Computed values

InAl<sub>4</sub>Sb<sub>5</sub> (space group R3m), at 3 GPa by PET-OMat-S (machine-learned potential) → cell volume per atom 29.7 Å³/atom
LuCoGa<sub>5</sub> (space group P4/mmm), -1% strain applied along the [001] axis by SevenNet-l3i5 (machine-learned potential) → cell volume per atom 17.0 Å³/atom
RuCuAl<sub>4</sub> (space group P4/mmm), ε<sub>biax</sub> = -0.75% in the (110) plane by GGA-PBE → cell volume per atom 17.0 Å³/atom
Tb<sub>3</sub>Fe<sub>6</sub>In<sub>2</sub> (space group Im-3m) by GGA-PBE → cell volume per atom 18.1 Å³/atom
InGaAl2N4 (space group No. 111) by GGA-PBEsol → cell volume per atom 11.8 Å³/atom
vacancy-ordered double perovskite cesium tin(IV) chloride, ε<sub>biax</sub> = +1.2% in the (001) plane by PET-OMat-S (machine-learned potential) → cell volume per atom 35.0 Å³/atom [experiment: unstrained Cs2SnCl6 (Fm-3m): volume 30.97 Å³/atom (diffraction)]
ZrCuSiAs (space group P4/nmm), ε<sub>biax</sub> = +2% in the (001) plane by GGA-PBE → cell volume per atom 16.9 Å³/atom
Co<sub>2</sub>Ag (space group I4/mmm), ε<sub>biax</sub> = -3.6% in the (001) plane by MACE-MPA-0 (machine-learned potential) → cell volume per atom 13.2 Å³/atom
33R-silicon carbide (space group R3m) by r²SCAN → cell volume per atom 10.3 Å³/atom [experiment: SiC (P3m1): volume 10.34 Å³/atom (diffraction)]
CdZnW<sub>2</sub>O<sub>8</sub> (space group P2), ε<sub>biax</sub> = -0.8% in the (100) plane by PET-MAD-S 1.6 (machine-learned potential) → cell volume per atom 11.7 Å³/atom
CoNiSnSi (space group P4mm), ε<sub>biax</sub> = -1.5% in the (001) plane by r²SCAN → cell volume per atom 13.6 Å³/atom
PbBiSbTe<sub>4</sub> (space group I-4m2) by r²SCAN → cell volume per atom 35.9 Å³/atom
HfO2 (space group Pca21), -1.2% biaxial strain in the (001) plane by GGA-PBEsol → cell volume per atom 10.7 Å³/atom [experiment: unstrained HfO2 (P21/c): volume 11.53 Å³/atom (diffraction)]
aluminium trichloride (AlCl3) (space group C2/m), (001) plane strained biaxially by -2.4% by PET-MAD-S 1.6+D3(BJ) (machine-learned potential) → cell volume per atom 21.2 Å³/atom [experiment: unstrained AlCl3 (C2/m): volume 22.09 Å³/atom (diffraction)]
SnSi<sub>7</sub> (space group P3m1) by r²SCAN → cell volume per atom 21.7 Å³/atom
δ3-molybdenum mononitride, +2% strain applied along the [0001] axis by MACE-MPA-0 (machine-learned potential) (remark: doubtful) → cell volume per atom 10.0 Å³/atom [experiment: unstrained MoN (P63mc): volume 10.01 Å³/atom (diffraction)]
GeSi<sub>3</sub> (space group P3m1), ε<sub>biax</sub> = -1.2% in the (0001) plane by Tersoff (force field) → cell volume per atom 20.3 Å³/atom
Si8Ge7C (space group F-43m), +2% biaxial strain in the (001) plane by DFT-LDA → cell volume per atom 19.5 Å³/atom
ScAgTe2 (space group R3m) by SevenNet-l3i5+D3(BJ) (machine-learned potential) → cell volume per atom 28.5 Å³/atom
cubic perovskite barium zirconate, ε<sub>biax</sub> = +1.5% in the (001) plane by PET-MAD-S 1.6+D3(BJ) (machine-learned potential) → cell volume per atom 15.1 Å³/atom [experiment: unstrained BaZrO3 (Pm-3m): volume 14.73 Å³/atom (diffraction)]
Co<sub>3</sub>Pt<sub>2</sub>Ni<sub>3</sub> (space group P4mm) by DFT-LDA → cell volume per atom 11.3 Å³/atom
Ca<sub>6</sub>BiSiN<sub>2</sub> (space group Fm-3m) by GGA-PBEsol → cell volume per atom 22.0 Å³/atom
PbSiCSn (space group R3m), at 3 GPa by WC → cell volume per atom 19.8 Å³/atom
delafossite copper indium oxide (space group R-3m), ε<sub>biax</sub> = -0.8% in the (11-20) plane by SevenNet-l3i5 (machine-learned potential) → cell volume per atom 14.1 Å³/atom [experiment: unstrained CuInO2 (R-3m): volume 13.60 Å³/atom (diffraction)]
V5B2Si (space group I4/mcm), -1.2% uniaxial strain along [100] by r²SCAN → cell volume per atom 11.0 Å³/atom [experiment: unstrained V5B2Si (I4/mcm): volume 11.38 Å³/atom (diffraction)]
Hg<sub>2</sub>Ge (space group Fm-3m) by DFT-LDA → cell volume per atom 23.0 Å³/atom
Nb<sub>5</sub>CN<sub>4</sub> (space group R-3m) by GGA-PBE → cell volume per atom 10.9 Å³/atom
NiPt (space group P2), -0.8% strain applied along the [001] axis by GGA-PBE → cell volume per atom 13.4 Å³/atom
LaBiTe<sub>3</sub> (space group Cmcm) by GGA-PBE → cell volume per atom 36.5 Å³/atom
zinc-blende gallium nitride, ε<sub>biax</sub> = +1% in the (001) plane by optB88-vdW → cell volume per atom 12.0 Å³/atom [experiment: unstrained GaN (P63mc): volume 11.52 Å³/atom (diffraction)]
RuCo<sub>2</sub>NiSi<sub>8</sub> (space group R3m), -3% strain applied along the [0001] axis by GGA-PBE → cell volume per atom 13.4 Å³/atom
Mg<sub>2</sub>TiSiO<sub>6</sub> (space group R3) by GGA-PBE → cell volume per atom 9.8 Å³/atom